Calculated properties

formula & space group & case & theory & remark & net spin moment [μB per atom] & measured \\
\hline
tetrataenite (NiFe) & - & - & DFT-PBE & - & 1.6 & Fe0.5Ni0.5 (alloy, Fm-3m): saturation moment per atom 1.69 μB (experimental value quoted from Swartzendruber et al.) \\
TlMn$_3$VO$_6$ & Cm & - & PBE+U & - & 0.0 & - \\
Mo$_4$GaSe$_4$S$_4$ & Cm & uniaxial [001] strain of -2.25%, laterally clamped & DFT-PBEsol & - & 0.1 & - \\
LiCr$_3$O$_8$ & Pnnm & AFM stacking of FM (001) layers & DFT-PBEsol & - & 0.0 & - \\
Mn$_3$FeF$_8$ & P$\bar{4}$ & - & PBE+U & - & 0.0 & - \\
H$_4$CoO$_2$Cl$_2$ & Immm & - & DFT-r2SCAN & - & 0.3 & H4CoO2Cl2 (C2/m): saturation moment per atom 0.3333 μB (in a saturating field, 4 K, magnetization) \\
Fe$_2$Ni & P$\bar{3}$m1 & - & WC & - & 1.9 & - \\
CuAsF$_4$ & Cmmm & at a pressure of 12 GPa & DFT (LDA) & - & 0.0 & - \\
CaLaV3O7 & P21 & - & PBE+U & - & 0.5 & - \\
CaV2F10 & C2 & - & DFT-r2SCAN & - & 0.0 & - \\
Mn5SbO12 & C2/m & +3.6% biaxial strain in the (001) plane, other dimensions held & PBE+D3(BJ) & - & 0.8 & - \\
SrCoF$_4$ & I4/mcm & - & PBE+U & - & 0.5 & - \\
CaMnF$_4$ & I4/mcm & (001) in-plane biaxial strain of -1.2% & DFT-r2SCAN & - & 0.8 & - \\
Fe$_2$CoPt & Cmcm & shear strain of +1.5% between the [010] and [100] directions & DFT (LDA) & - & 1.8 & - \\
Mn$_3$FeSiO$_7$ & P6$_3$ & - & DFT-r2SCAN & - & 1.5 & - \\
BiRuFe$_2$O$_6$ & R3 & - & AM05 & - & 0.1 & - \\
CoZnTe$_2$ & P$\bar{4}$m2 & - & DFT-HSE06 & - & 0.0 & - \\
Mg$_{17}$La$_2$Co$_4$ & I$\bar{4}$2m & - & DFT-PBE & - & 0.0 & - \\
Ta$_2$RuIrO$_8$ & Cmmm & - & DFT-PBE & - & 0.1 & - \\
nickel orthotellurate & R3 & spin-polarized, FM & mBJ & - & 0.6 & - \\
SrMnCO$_2$ & Pmmm & uniaxial [100] strain of +2%, laterally clamped & DFT-PBE & - & 0.0 & - \\
Sb$_2$Ni$_2$Ga$_2$O$_9$ & Pbam & - & PBE+U & - & 0.2 & - \\
Fe$_7$Co$_6$Ni & P2/m & (001) in-plane biaxial strain of +0.5% & DFT-r2SCAN & - & 2.3 & - \\
Cr2PAs & Pmn21 & +2% uniaxial strain along [010] & DFT-PBE & doubtful & 0.4 & - \\
BaSrMn2O6 & Fm-3m & - & DFT-PBEsol & not the ground state & 0.6 & - \\
Rh$_3$Co$_3$Al$_2$ & P$\bar{6}$m2 & - & vdW-DF2 & - & 0.8 & - \\
LiCr$_2$InF$_8$ & I422 & - & LDA+U & - & 0.7 & - \\
CaMnBi2 & P4/nmm & -3% biaxial strain in the (110) plane & DFT-PBE & - & 0.0 & - \\
Sr2TiRuO6 & I4/m & - & DFT-PBEsol & - & 0.2 & - \\
Sc$_3$TiO$_6$ & P$\bar{6}$2m & in the Y$_3$TiO$_6$ lattice & HSEsol & - & 0.1 & - \\
PtFe$_5$ & C2/m & in the PtNi$_5$ lattice & DFT-PBEsol & - & 2.1 & - \\
hexagonal europia & - & - & DFT (LDA) & - & 2.4 & - \\